Computed values

SnZrBa<sub>2</sub>O<sub>6</sub> [I4/m, No. 87] by rigid-ion Morse (force field) => atomic volume 14.4 Å^3/atom
Ca<sub>2</sub>CuO<sub>3</sub> (dicalcium cuprate) [Immm, No. 71], -1% biaxial strain in the (100) plane by DFT-r2SCAN => cell length a 3.264 Å, lattice constant b 3.747 Å, c-axis length 11.98 Å, calculated density 4.347 g cm⁻³, mean nearest-neighbour distance 2.026 Å, minimum distance from Ca to its nearest neighbors 2.277 Å [experiment: Ca2CuO3 (Immm): a = 3.259, b = 3.779, c = 12.239 Å (diffraction, on the paper's own axes); unstrained Ca2CuO3 (Immm): density 4.21 g/cm³ (single crystal, X-ray density)]
stannite CoCu<sub>2</sub>SiS<sub>4</sub> by DFT (LDA) (remark: not the ground state; doubtful: it includes the strain energy of another functional's geometry) => formation enthalpy -0.46 eV atom⁻¹
CdHgZn2Te4 [P-4m2] by DFT-r2SCAN => formation enthalpy -0.46 eV atom⁻¹
KB<sub>2</sub>NbO<sub>6</sub> [R-3, No. 148] by DD-r2SCANH => calculated lowest direct bandgap 5.832 eV
SnGe<sub>2</sub>SiO<sub>8</sub> [P-4, No. 81] by TASK => CBM effective mass 0.76 m₀
BSb [P63mc] by DFT-HSE06 => calculated bandgap 1.35 eV
BaGeO<sub>3</sub> (barium germanate) [R-3, No. 148], -0.5% biaxial strain in the (11-20) plane by PET-MAD-S 1.6 (machine-learned potential) => E<sub>strain</sub> 0.373 meV/atom, mean in-plane stress (negative in compression) -0.893 GPa
Lu3GaC2F4 [Cm] by DFT-r2SCAN => formation enthalpy -2.32 eV atom⁻¹
Hg<sub>4</sub>MgSTe<sub>4</sub> [I-4m2, No. 119], at 3 GPa by DFT-HSE06 => calculated bandgap 0.66 eV
Zn<sub>2</sub>Mg<sub>3</sub>O<sub>5</sub> [C2/m, No. 12] by DFT-r2SCAN => min. optical phonon freq. at Γ (imag. as negative) 139.2 1/cm
Al3As2Sb [I-4m2] by DD-r2SCANH => calculated bandgap 1.92 eV
SnPb<sub>3</sub>STe<sub>3</sub> [R3m, No. 160], -1% uniaxial strain along [0001] by DFT-r2SCAN => E<sub>strain</sub> 0.581 meV/atom, tension-positive uniaxial stress -0.356 GPa
LiIrAs2O6 [R3] by DFT-HSE06 (remark: doubtful: it relaxed to a cell whose proportions differ from the given one's by over 8%) => second-order elastic constant C<sub>33</sub> 6.49 GPa, second-order elastic constant C<sub>44</sub> 6.99 GPa, maximum zone-centre phonon frequency ω<sub>max</sub> of the modelled cell 736.0 1/cm, Hill-averaged Poisson ratio 0.235, longitudinal wave speed c<sub>L</sub> in a polycrystal 3.404 km/s, transverse sound velocity v<sub>t</sub> of the polycrystalline aggregate 2.003 km/s
GaInTe<sub>3</sub> [Cmc2<sub>1</sub>, No. 36], +1.5% uniaxial strain along [100] by rVV10 => min. optical phonon freq. at Γ (imag. as negative) 21.92 1/cm
SrBaAsI [R3m, No. 160], +1.6% biaxial strain in the (11-20) plane, other dimensions held by DFT-PBEsol (remark: without LO-TO splitting) => maximum zone-center phonon frequency (no LO-TO splitting) 143 1/cm